{"compound": "Zn5S2Se3", "space_group": "Imm2", "system": "-1.2% uniaxial strain along [010]", "method": "HSE06", "calculated electronic band gap [eV]": 2.72, "expt.": "ZnS0.4Se0.6 (alloy, F-43m): band gap = 2.83 eV (film, optical transmittance)"}